First-principles data

When La3CuGeSe7 (P63) is measured, the band gap is 2.0 eV (hexagonal, approximate value). r²SCAN with spin-orbit coupling predicts that La$_{3}$CuGeSe$_{7}$ [P6$_{3}$] (structure from r2SCAN with the rVV10 vdW correction) has a computed energy band gap of 1.46 eV. DFT (PBEsol) gives OsO$_{4}$ [C2/c] a computed energy band gap of 3.53 eV. vdW-DF3-opt2 predicts that ErPdBi [F$\bar{4}$3m] has a bulk elastic modulus of 88 GPa. revPBE+D3 gives MoF$_{5}$ [C2/m] (remark: D3 may have made this false) a net spin moment of 0.00 Bohr magnetons per atom. In experiments on AlAs (F-43m), the highest zone-centre phonon is 363 cm⁻¹ (zinc blende, Raman). LAK gives AlAs (remark: without LO-TO splitting) a highest-frequency Γ mode without LO–TO splitting of 362 1/cm. Measurements on Mg2Pb (Fm-3m) find a C44 of 30.9 GPa. BEEF-vdW predicts that antifluorite Mg$_{2}$Pb has an elastic tensor component C$_{33}$ of 52.6 GPa, an elastic tensor component C$_{44}$ of 26.4 GPa and an elastic tensor component C$_{66}$ of 26.4 GPa. In experiments on Na2Ti3O7 (P21/m), the optical gap is 3.7 eV (pristine, undoped, UV-vis diffuse reflectance). AM05 predicts that Na$_{2}$Ti$_{3}$O$_{7}$ [P2$_{1}$/m] has a computed energy band gap of 3.14 eV. Experimentally, NiGa (Pm-3m) has a = 2.879 Å (β, CsCl type). r2SCAN meta-GGA gives B2 NiGa an a of 2.878 Å. DFT (PBE) predicts that pyrochlore Y$_{2}$Ti$_{2}$O$_{7}$ (remark: without LO-TO splitting) has a highest-frequency Γ mode without LO–TO splitting of 750 1/cm. When ZnGa2O4 (Fd-3m) is measured, the bulk modulus is 233 GPa (spinel). revPBE+D3 gives spinel ZnGa$_{2}$O$_{4}$ a bulk elastic modulus of 174 GPa. Experiment gives Ca3Fe2Si3O12 (Ia-3d) a formation enthalpy of -5769.1 kJ/mol (andradite, 298 K). vdW-DF3-opt2 predicts that andradite (Ca$_{3}$Fe$_{2}$Si$_{3}$O$_{12}$) has a formation energy from the elements of -2.76 eV per atom. HSE06 hybrid DFT gives vacancy-ordered double perovskite Cs$_{2}$SnI$_{6}$ (remark: without LO-TO splitting) a highest-frequency Γ mode without LO–TO splitting of 163 1/cm. Experimentally, CdIn2S4 (Fd-3m) has a volume of 22.48 Å³/atom (diffraction). rev-vdW-DF2 predicts that cadmoindite (CdIn$_{2}$S$_{4}$) has a volume of 23.4 Å3/atom. As measured, Mg2Si (Fm-3m) has a = 6.338 Å (antifluorite, 298 K). MS2 predicts that Mg2Si [Fm-3m] has an a of 6.312 Å. In the lab, Cu2O(SO4) (C2/m) shows an ordered moment of 0.86 μB (monoclinic dolerophanite, for Cu, 1.5 K, neutron powder diffraction). DFT (PBE) predicts that Cu$_{2}$O(SO$_{4}$) [C2/m] has a spin contribution to the Cu magnetic moment of 0.52 μB. Experimentally, LaSe (Fm-3m) has a volume of 27.82 Å³/atom (diffraction). r2SCAN meta-GGA gives rock-salt LaSe a volume of 28.5 Å3/atom. Experiment gives Y3Ga5O12 (Ia-3d) a band gap of 6.6 eV (garnet, 298 K). LAK predicts that yttrium gallium garnet (Y$_{3}$Ga$_{5}$O$_{12}$) has a computed energy band gap of 4.32 eV. In experiments on ZrPt (Pm-3m), the volume is 18.13 Å³/atom (diffraction). B3LYP predicts that alpha-ZrPt has a volume of 19.7 Å3/atom. Measurements on KTaO3 (Pm-3m) find a highest zone-centre phonon of 838 cm⁻¹ (cubic perovskite, 295 K, infrared reflectance). PBE0 gives KTaO$_{3}$ [Pm$\bar{3}$m] (remark: without LO-TO splitting) a highest-frequency Γ mode without LO–TO splitting of 529 1/cm. DFT (PBE) predicts that cubic BaZrO$_{3}$ (remark: of the electrons alone, at long wavelengths) has an index of refraction (n) of 2.21 and a birefringence of 0.000. B3LYP predicts that LiV$_{3}$O$_{8}$ [P2$_{1}$/m] (remark: without LO-TO splitting) has a highest-frequency Γ mode without LO–TO splitting of 1088 1/cm. When CuCl2 (C2/m) is measured, the formation enthalpy is -220.1 kJ/mol (298 K). SCAN predicts that tolbachite (CuCl$_{2}$) [C2/m] has a formation energy from the elements of -0.77 eV per atom. Experiment gives ZrSiS (P4/nmm) a highest zone-centre phonon of 347 cm⁻¹ (tetragonal PbFCl-type, single crystal, 300 K, Raman spectroscopy). BEEF-vdW gives ZrSiS [P4/nmm] (remark: without LO-TO splitting) a highest-frequency Γ mode without LO–TO splitting of 340 1/cm. PBEsol-1/2 predicts that DyAs [Fm$\bar{3}$m] (structure from r2SCAN relaxation) (remark: 4f levels left out) has a computed energy band gap of 0.38 eV. In experiments on Li2ZnGe (F-43m), a = 6.123 Å (cubic, single crystal, 298 K, single-crystal X-ray diffraction). DFT-LDA predicts that Li$_{2}$ZnGe [F$\bar{4}$3m] has an a of 5.976 Å. In experiments on ZnAs (Pbca), a = 5.673, b = 7.275, c = 7.557 Å (300 K, diffraction, on the paper's own axes). r²SCAN+D3 gives ZnAs [Pbca] an a of 5.634 Å, a cell length b of 7.196 Å and a length of lattice vector c of 7.509 Å. In experiments on Tl3PS4 (Pnma), the band gap is 2.0 eV (from S K emission and absorption edges, error 0.2 eV, X-ray emission and absorption). r²SCAN0 gives Tl$_{3}$PS$_{4}$ [Pnma] (structure from r2SCAN with the rVV10 vdW correction) a computed energy band gap of 3.50 eV. In the lab, V5Ge3 (I4/mcm) shows a = 9.566, c = 4.841 Å (polycrystal, powder X-ray diffraction). HSEsol gives V5Ge3 [I4/mcm] an a of 9.572 Å and a length of lattice vector c of 4.782 Å. revPBE predicts that Pr3Ga3Ge2O10S3 [P-62c] has a formation energy from the elements of -1.97 eV per atom. When CuO (C2/c) is measured, the highest zone-centre phonon is 633.5 cm⁻¹ (monoclinic tenorite, powder, in situ Raman). DFT (PBE) gives monoclinic CuO (remark: without LO-TO splitting) a highest-frequency Γ mode without LO–TO splitting of 518 1/cm. Measurements on CdP2 (P43212) find a refractive index of 3.422 (single crystal, at 632.8 nm, in the basal plane, 293 K). DFT (PBEsol) predicts that tetragonal CdP$_{2}$ (structure from r2SCAN relaxation) (remark: on the structure from r²SCAN, of the electrons alone, at long wavelengths) has an index of refraction (n) of 3.20 and a birefringence of 0.106. When KTiO(AsO4) (Pna21) is measured, the size of the birefringence is 0.0863 (at 1064 nm). r²SCAN0 predicts that KTP-type KTiO(AsO$_{4}$) (remark: of the electrons alone, at long wavelengths) has an index of refraction (n) of 1.76 and a birefringence of 0.0865.